Calculated properties

compound  symmetry  system  method  cell volume per atom [Å³/atom]  observed
barium tin titanium oxide (Ba₂SnTiO₆)  Fm-3m  (001)-plane biaxial strain: +1%  PET-OMAD-S (machine-learned potential)  13.5  -
calcium titanium tin oxide (Ca₂TiSnO₆)  P4/mmm  external pressure of 4 GPa  PET-OMAD-S (machine-learned potential)  11.9  -
WP  P-6m2  -  PBEsol  14.3  WP (Pnma): volume 14.39 Å³/atom (diffraction)
Cs₂SeBr₃I₃  R3m  -  PBE  42.8  -
Pb8Se7Te  C2/m  -1% biaxial strain in the (100) plane  MACE-MPA-0 (machine-learned potential)  30.6  -
SnSi5  P3m1  -  r²SCAN  22.3  -
tantalum arsenide (TaAs)  I4₁md  -  r²SCAN  17.4  -
intermetallic LiPt₂Sn  P6₃/mmc  (0001)-plane biaxial strain: -0.75%  MACE-MPA-0 (machine-learned potential)  18.1  -
intermetallic TiNi₂Cu  Fm-3m  -  PBEsol  11.8  -
SnSi7  R3m  -  GFN1-xTB (tight binding)  23.0  -
ordered Zr₀.₂₅Ti₀.₇₅Si  Pmc2₁  ordered Pmc21 structure with 30% unlike-atom pairs  SevenNet-l3i5 (machine-learned potential)  15.8  -
hafnium niobium oxide (HfNbO₄)  P-4m2  -  PET-MAD-S 1.6 (machine-learned potential)  10.8  -